Computed values

| Formula | Space group | Case | Method | Remark | Result | observed |
|---|---|---|---|---|---|---|
| Se1 Te2 | P1, triclinic | +0.5% biaxial strain in the (001) plane | LDA | without LO-TO splitting | top zone-centre optical mode 160 cm^-1 | - |
| Na2 P2 Th1 | P-3m1, trigonal | - | PBEsol | - | static relative permittivity 21.5 | - |
| Ge1 In1 N2 V4 | P-6m2, hexagonal | - | PBEsol | - | cell volume per atom 12.1 Å^3/atom | - |
| I1 Mg1 S2 Sb1 | C2/m, monoclinic | - | PBEsol | - | mean electronic dielectric constant ε∞ 8.726; orientationally averaged refractive index in the long-wavelength limit 2.954 | - |
| L12 NbZn3 | - | - | r2SCAN | - | cell volume per atom 14.8 Å^3/atom | volume 15.22 Å³/atom (diffraction) |
| In1 N4 Sc2 Y1 | P4/mmm, tetragonal | +2% biaxial strain in the (001) plane | PBEsol | - | energy relative to the unstrained structure 10.85 meV/atom; avg. in-plane stress (+ = tension) 6.872 GPa | - |
| In3GaSb4 | Pmm2 | - | PBEsol | - | E_form -0.08 eV/atom | - |
| Cu2 Pb1 S2 Se2 Zn1 | Fmm2, orthorhombic | on the lattice of Cu2ZnGeS2Se2 | r²SCAN+SOC | - | N(E) within ~0.2 eV of EF 0.164 states/eV per atom | - |
| Al1 Pt1 V6 | Pm-3, cubic | - | HSE12s | - | theoretical Eg 0.00 eV | - |
| ScGaAlN3 | P3m1 | -0.5% uniaxial strain along [1-100] | HSE06 | - | theoretical Eg 2.51 eV | - |
| m-ZrO2 | - | -3.6% uniaxial strain along [010] | PET-OMat-S (machine-learned potential) | - | average lattice thermal conductivity at room temperature 8.919 W m-1 K-1; mean phonon thermal conductivity κph at room temperature, excluding phonon-isotope scattering 8.996 W m-1 K-1 | unstrained ZrO2 (monoclinic, P21/c): thermal conductivity 7.1 W/(m K) (ceramic, 298 K) |
| Ni6 Sn1 Ta1 | P4/mmm, tetragonal | - | EV93 | - | N(E) within ~0.2 eV of EF 0.571 states/eV per atom | - |
| HfPtPdCu | I-4m2 | +2.4% biaxial strain in the (001) plane | MACE-MPA-0 (machine-learned potential) | - | lowest zone-centre optic mode frequency (negative when imaginary) 109.4 cm^-1 | - |
| Mg1 O3 Sn1 | Pm-3m, cubic | - | HSE06 | - | cell volume per atom 12.6 Å^3/atom | - |
| Ga1 Pt1 Ta1 | F-43m, cubic | - | HSE06 | - | theoretical Eg 1.64 eV | - |
| Cs2Sn2Br5Cl | Pmc21 | - | rev-vdW-DF2 | doubtful: the cell and its end members may not have kept one structure | energy of mixing ΔE_mix (reference states: CsSnBr3 and CsSnCl3, both in space group Pnma) 4.006 meV/atom | - |
| Ag1 Ni4 Sn1 | F-43m, cubic | - | PBEsol | - | E_form 0.02 eV/atom | - |
| Ag1 Li1 Te1 | Pnma, orthorhombic | - | r2SCAN | doubtful | average electron effective mass 0.19 m_e | - |
| ordered In0.5Al0.5BN2 | I-42m, tetragonal | - | r2SCAN | - | average electron effective mass 0.34 m_e | - |
| Al1 Ca1 Ga1 S2 Se2 | P2_1, monoclinic | +1.6% biaxial strain in the (010) plane, other dimensions held | HSE06 | - | theoretical smallest valence-to-conduction band gap at the same k-point 2.362 eV | - |
| Ge1 Mg1 S4 Zn1 | I-4, tetragonal | - | HSE06 | - | cell volume per atom 22.0 Å^3/atom | - |
| Ta3AlC2 | P63/mmc | +1.5% uniaxial strain along [1-100], other dimensions held | HSE06 | - | theoretical Eg 0.00 eV | - |
| Li2 O1 | P4_2/mnm, tetragonal | +1.5% uniaxial strain along [100] | PBEsol | - | lowest zone-centre optic mode frequency (negative when imaginary) 150.0 cm^-1; average lattice thermal conductivity at room temperature 18.35 W m-1 K-1; lattice thermal conductivity κ⊥ (normal to c) at room temperature 14.85 W m-1 K-1; κph ∥ c at room temperature 25.37 W m-1 K-1; mean phonon thermal conductivity κph at room temperature, excluding phonon-isotope scattering 18.92 W m-1 K-1 | - |
| As2 Ba1 Hf1 O8 | P-3, trigonal | - | HSE06 | - | average electron effective mass 0.47 m_e | - |